First-principles data

crystal, space group, case, measured, method, remark, result
Au3BiKNa2Sb, R3m, -, -, MS2, doubtful: it includes the strain energy of another functional's geometry, formation energy -0.34 eV per atom
CdLi2Se2SnTe2, Fmm2, -, -, PBEsol, -, isotropic shear modulus μ (Hill approximation) 11.29 GPa; VRH-averaged elastic modulus E 30.11 GPa; highest phonon frequency at q = 0 for the cell used in the calculation 371.7 cm^-1; mixing energy relative to Li2CdSnTe4 and Li2CdSnSe4 in the I-42m structure 9.504 meV/atom; Poisson's ratio (Hill) 0.333; polycrystalline longitudinal elastic wave velocity vl 3.068 km/s
Zr2FeIn, P4/mmm, -, -, PET-OMat-S (machine-learned potential), -, formation energy -0.23 eV per atom
ZrTiPt, P4/nmm, -, -, PBEsol, -, DOS near EF (about ±0.2 eV) 0.621 states/eV per atom; isotropic shear modulus μ (Hill approximation) 61.04 GPa; VRH-averaged elastic modulus E 162.6 GPa; C11 244.0 GPa; C12 119.8 GPa; C13 136.7 GPa
L12 Ni3Sn, Pm-3m, "ε_[001] = +0.8%, uniaxial", "unstrained Ni3Sn (P63/mmc): band gap = 0 eV (metallic, no gap)", PBEsol, -, theoretical Eg 0.00 eV
PtCd5, Cmmm, on the lattice of PtAu5, -, mBEEF, -, theoretical Eg 0.00 eV
AsBi3Ga4, I-42m, -, -, SevenNet-0 (machine-learned potential), without LO-TO splitting, ω_max(Γ) 187 cm^-1
AlPd, P213, -, -, PBEsol, without LO-TO splitting, ω_max(Γ) 344 cm^-1
Al4CdSr, Cmmm, -, -, PBEsol, -, DOS near EF (about ±0.4 eV) 0.465 states/eV per atom; highest phonon frequency at q = 0 for the cell used in the calculation 309.6 cm^-1
MgSSe2Zn2, Cmc21, -, -, HLE17, -, electron effective mass m* 0.22 m_e
AgGa2LaZn, F222, -, -, HSE06, -, theoretical Eg 0.00 eV
B4CaY, P6/mmm, -, -, HSE06, without LO-TO splitting, ω_max(Γ) 655 cm^-1